Calculated properties

When unstrained ZrO2 (P21/c) is measured, the volume is 11.73 Å³/atom (298 K, diffraction). Calculations on m-zirconia (-1.5% biaxial strain in the (001) plane) with PET-MAD-S 1.6 (machine-learned potential) yield a volume per atom of 12 Å3/atom.
Calculations on TaNbO₅ [I4mm] with HSE06@PBE yield a calculated band gap of 3.1 eV.
With LDA, we obtain for LiYTe₂ [R3̄m] an electron effective mass of 0.34 m0.
Experiment gives NaAlMo2O8 (monoclinic, C2/c) at ambient pressure an optical gap of 4.5 eV (ceramic, diffuse reflectance). Calculations on sodium aluminum molybdate (NaAlMo₂O₈) [P3̄m1] (at 1.5 GPa) with HSE06@PBE yield a calculated band gap of 5.7 eV.
With MACE-MPA-0 (machine-learned potential), we obtain for Cs2SbNbO6 [P4/mmm] a minimum optical phonon frequency ω_min at the Γ point (imaginary modes negative) of -352.4 cm⁻¹.
With revTPSS, we obtain for a 2D form of ordered GeS₀.₅Se₀.₅ (+2.4% biaxial strain in its plane) a VBM depth below vacuum of 5.1 eV.
When SnSe (orthorhombic layered, Pnma) is measured, the smallest direct gap is 1.06 eV (single crystal, 300 K, spectroscopic ellipsometry). Calculations on beta-tin selenide with mBJ yield a calculated direct gap Eg,dir of 0.684 eV.
Calculations on Ba₂IrO₄ [I4/mmm] (+1.5% uniaxial strain along [100]) with MACE-MPA-0 (machine-learned potential) yield a minimum optical phonon frequency ω_min at the Γ point (imaginary modes negative) of 76.71 cm⁻¹.